Simulation summary

Q: What does derived from AMSET without the carriers' screening of phonons (r2SCAN's bands fitted to HSE06's, with spin-orbit coupling), and from the phonons' Boltzmann equation (r2SCAN+rVV10) give for tin monosulfide [P2_13, cubic] (temperature: 300, bands: hse06, carriers: holes, doping: 19)?
A: The peak p-type ZT at 300 K with the calculated lattice thermal conductivity is 0.13.

Q: What does r2SCANh give for orthorhombic magnesium silicon nitride [Pna2_1, orthorhombic]?
A: The computed minimum direct band gap is 6.00 eV, the density is 3.17 g/cc and the energy relative to the most stable decomposition products is -216 meV/atom.
Experiment gives it a density of 3.12 g/cm³ (X-ray density, X-ray powder diffraction). Experiment gives MgSiN2 (Pna21) a smallest direct gap of 6.35 eV (film, optical transmittance).

Q: What does DFT-r2SCAN give for Ni3Ge (010) [Pmmn, orthorhombic] (no spin)?
A: The surface energy σ is 1.72 J/m2.

Task: estimate the DFT-r2SCAN result for MgHg2 [P6_222, hexagonal].
Answer: median-to-maximum ratio of the plasma frequencies along the three principal axes 1, integrated solar absorptance A_sol of an optically flat surface 22 %, daylight transmittance at a film thickness of 10 nm 14 %, plasmonic quality factor −ε1/ε2 at 300 nm 2.18, R(300 nm) 76 % and reflectance contrast between polarisations at 300 nm 15 points

Task: estimate the r2SCAN+rVV10 result for SrZn2Sb2 [Pnma, orthorhombic].
Answer: density 5.90 g/cc and atomisation energy per atom 2.76 eV atom⁻¹

Task: estimate the DFT-r2SCAN result for Li3Al2Ge3 [P6_3/mcm, hexagonal].
Answer: density 3.56 g/cc, energy relative to the most stable decomposition products 204 meV/atom, atomisation energy per atom 3.09 eV atom⁻¹ and Fermi-level density of states 0.26 per eV per atom

Task: estimate the Boltzmann equation in r2SCAN result for Zn2SeS [P-4m2, tetragonal] (temperature: 300, grain: 20).
Answer: directionally averaged lattice thermal conductivity κL at 300 K from the r2SCAN phonon BTE 18.88 W/mK, lattice contribution to the thermal conductivity along the least conducting axis at 300 K, calculated by solving the BTE with the r²SCAN functional 17.03 W/mK, ratio of largest to smallest principal lattice thermal conductivity at 300 K from the phonon Boltzmann equation at the r²SCAN level 1.16, mean ratio of phonon line width to phonon frequency at 300 K (DFT-BTE, r2SCAN) 1.36 %, fraction of the phonon thermal conductivity carried by interband tunneling at 300 K (r2SCAN BTE) 0.42 % and isotropically averaged lattice contribution to the thermal conductivity for a crystallite size of 20 nm at 300 K (DFT, r2SCAN) 3.5 W/mK

Task: estimate the DFT-HSE06 result for LiAlGeSi6As2 [P21/m].
Answer: 300 K lattice thermal conductivity (LTC) along a from the Peierls–Boltzmann equation using HSE06 14.17 W/mK, κ_lat along the b axis at 300 K from the phonon Boltzmann equation in HSE06 18.29 W/mK, κL,c (300 K, BTE, HSE06) 2.45 W/mK, MFP below which phonons contribute 50% of κ_lat at 300 K (HSE06, BTE) 75.2 nm, isotopically pure mean κL at 300 K (HSE06, BTE) 12.04 W/mK and Γ_4ph/Γ_total of heat-carrying modes (300 K, BTE, HSE06) 9.0 %

Task: estimate the DFT-PBEsol result for Re6OsPt [P-6m2].
Answer: shear modulus G 215 GPa and E-modulus 543 GPa

Q: What does DFT-r2SCAN give for SrGaAsTe [Cmc2_1, orthorhombic]?
A: The computed VBM–CBM gap is 0.62 eV.

Task: estimate the DFT-r2SCAN result for Zr4Mo [I4/m, tetragonal].
Answer: atomic volume 21.5 Å3/atom

Q: What does r2SCAN+U give for GdNi2O4 [P2_1/c, monoclinic]?
A: The density is 7.66 g/cc.

Q: What does Boltzmann equation in PET-OMat, on a structure that the potential relaxed and DFT didn't give for Mg4VO5 [R-3m] (temperature: 300)?
A: The directionally averaged lattice contribution to the thermal conductivity at 300 K (MLFF + BTE) is 18.40 W/mK, the κph at 300 K along the most thermally conductive direction, from the BTE using a machine learning potential (MLP) is 20.21 W/mK, the smallest eigenvalue of κ_lat (ML potential, phonon BTE, T = 300 K) is 14.77 W/mK, the MLIP-based Boltzmann-transport lattice thermal conductivity anisotropy (highest/lowest direction) at 300 K is 1.37, the average isotopically pure lattice thermal conductivity at 300 K (BTE, machine-learning potential) is 20.00 W/mK and the MLIP-BTE ratio of four-phonon to total scattering for heat-conducting modes at T = 300 K is 11.4 %.

Q: What does Boltzmann equation in PET-MAD, on a structure that the potential relaxed and DFT didn't give for silver bismuth sulfide [C2/c, monoclinic] (temperature: 300)?
A: The fractional contribution of the wave-like channel to κph at T = 300 K from the BTE using a machine-learning potential (MLP) is 45.74 %, the MLIP-BTE ratio of four-phonon to total scattering for heat-conducting modes at T = 300 K is 23.4 %, the mean free path above which phonons carry half of the heat at 300 K (Boltzmann transport, machine-learned potential) is 3.8 nm, the aa component of the lattice thermal conductivity tensor at 300 K (phonon Boltzmann equation, ML interatomic potential) is 0.51 W/mK, the κ_lat along the b axis at 300 K from the phonon Boltzmann equation with a machine-learned potential is 0.60 W/mK and the κL,c(300 K) from MLIP + phonon BTE is 0.67 W/mK.
Experimentally, AgBiS2 (alloy, Fm-3m) has a thermal conductivity of 0.68 W/(m K) (298 K, less the electrons' part). Experimentally, AgBiS2 (phase not stated) has a thermal conductivity of 0.68 W/(m K) (298 K, lattice part, n-type).

Task: estimate the r2SCAN with the coupling to phonons result for Ti4NbN4 [I4/m, tetragonal] (spin-orbit: if heavy).
Answer: r2SCAN electronic specific heat coefficient γ, including any spin-orbit correction 13.28 mJ/(mol K²)

Q: What does AMSET without the carriers' screening of phonons (r2SCAN's bands fitted to HSE06's, with spin-orbit coupling) give for beryllium polonide [P6_3mc, hexagonal] (temperature: 900, bands: hse06, carriers: electrons, doping: 19)?
A: The Seebeck coefficient calculated with AMSET at 900 K and an electron concentration of 10¹⁹ cm⁻³ is -517 uV/K, the AMSET-calculated power factor (PF) at 900 K, maximised over electron concentration is 106.1 μW/(cm K²), the n-type PF_max at 900 K (AMSET, best axis) is 129.1 μW/(cm K²), the AMSET n-type PF_best/PF_worst at 900 K and the optimal doping for the best axis is 2.1 and the peak n-type ZT at 900 K with an assumed lattice thermal conductivity is 3.12.

Q: What does r2SCAN+rVV10 give for ZnGa4Sb4Te (10-2) [P1, triclinic]?
A: The surface energy σ is 0.62 J/m2.

Task: estimate the r2SCANh result for BaTiOF4 [C2/c, monoclinic].
Answer: magnetic moment 0.00 Bohr magnetons per atom

Task: estimate the DFT-PBEsol result for BaIr2Be2 [I4/mmm].
Answer: formation energy -0.30 eV atom⁻¹

Task: estimate the DFT-r2SCAN result for FeNiSb6 [C2/m].
Answer: density 7.45 g/cc, energy relative to the most stable decomposition products -5 meV/atom, atomisation energy per atom 3.15 eV atom⁻¹ and Fermi-level density of states 0.00 per eV per atom
In experiments on Fe0.5Ni0.5Sb3 (alloy, skutterudite, Im-3), the density is 7.47 g/cm³ (298 K, X-ray density).

Task: estimate the r2SCAN+rVV10 result for TlSn2Sb [P4/mmm, tetragonal].
Answer: formation energy 0.16 eV atom⁻¹

Q: What does DFT-r2SCAN give for Li2SrPbV2O8 [Pc]?
A: The B0 is 51 GPa.

Task: estimate the DFT-PBEsol result for Zr2MoN2 [I4/mmm, tetragonal].
Answer: atomic volume 12.6 Å3/atom

Q: What does DFT-r2SCAN give for half-Heusler TiNiGe [F-43m]?
A: The formation energy is -0.74 eV atom⁻¹.

Task: estimate the strained cells' levels (r2SCAN, without spin-orbit coupling) result for MgAs2Te2Se2 [Pnma].
Answer: CBM deformation potential E_def 2.4 eV

Q: What does DFT-r2SCAN give for Hg3SeS2 [C2, monoclinic]?
A: The atomic volume is 26.3 Å3/atom.

Q: What does MS2 give for Zn7CrSn4N12 [Pmn2_1, orthorhombic]?
A: The density is 6.26 g/cc.

Q: What does rev-vdW-DF2 give for tetragonal thallium fluoride [P4/nmm, tetragonal]?
A: The atomic volume is 23.2 Å3/atom.
In experiments on it, the volume is 21.91 Å³/atom (diffraction).

Q: What does DFT-r2SCAN give for Mo3Fe2CuN [Fd-3m, cubic] (remark: the magnetic order is undecided)?
A: The largest local moment is 2.94 μ_B, the saturation magnetization is 0.81 T, the magnitude of the spin polarisation of the Fermi-level density of states is 16 % and the magnetic energy difference ΔE = E_other − EFM (lowest-energy other order) is 2 meV per magnetic atom.

Task: estimate the DFT-r2SCAN result for BaPd2Al2 [P4/nmm, tetragonal].
Answer: B0 64 GPa

Q: What does G0W0@r2SCAN give for Ba2HfTaO6 [Fm-3m, cubic]?
A: The reduction in band dispersion at EF by G₀W₀ corrections to r²SCAN is 8 %, the G0W0 occupied bandwidth (r2SCAN starting point) is 0.65 eV and the G0W0 quasiparticle weight at the Fermi level (r2SCAN starting point) is 0.63.

Q: What does DFT-r2SCAN give for SrCaVMoO6 [Pc, monoclinic]?
A: The formation energy is -2.84 eV atom⁻¹.